1. NaBiH6 in R-3, no. 148, Sn on the Bi site, 1 in 4: DFT-PBE energy of substitution -0.6 eV
2. Na2PdC2 in P-3m1, B substituting for C, under -1.2% of biaxial strain in the (0001) plane (on the ordered crystal's own axes), 16.7% B: DFT-PBEsol calculated largest energy gap near the Fermi level 0.543 eV, calculated HOMO-LUMO energy gap ΔE_HL 0.000 eV [experiment: undoped Na2PdC2 (P-3m1): smallest direct gap = 2.09 eV (powder, diffuse reflectance)]
3. WMo2N3 in P-6m2, no. 187, (11-20) surface plane, 5.7 Å film: DFT-PBEsol mean nearest-neighbour distance 2.071 Å, vertical distance between the film's topmost and bottommost nuclei 4.114 Å, min. internuclear distance 2.038 Å
4. vysotskite (PdS) in P42/m, neutral Pd vacancy (site 1 of 3), 32-atom cell: DFT (r2SCAN) mean radial displacement of the defect's first coordination shell (positive outward) 0.012 Å, maximum displacement of a host atom from its unrelaxed position 0.103 Å
5. La2O2Bi2SeS3, sheet: DFT (r2SCAN) calculated band gap 1.0 eV
6. orthorhombic germanium monoselenide, sheet, 4 layers: DFT (LDA) CBM depth below vacuum 4.0 eV [experiment: GeSe (Pnma): electron affinity = 4.27 eV (ionisation energy less the band gap)]
7. hexagonal sodium antimonide in P6_3/mmc, no. 194: revPBE calculated minimum direct band gap 0.585 eV [experiment: band gap = 1.1 eV (hexagonal, Na3As type, n-type)]
8. SrTiO2Se in P4mm, no. 99, neutral O vacancy defect, 30-atom cell: DFT-PBEsol (remark: doubtful: the moment doesn't fit the electron count, so bands are partly filled on this k-mesh) calculated largest energy gap near the Fermi level 1.368 eV, calculated HOMO-LUMO energy gap ΔE_HL 0.000 eV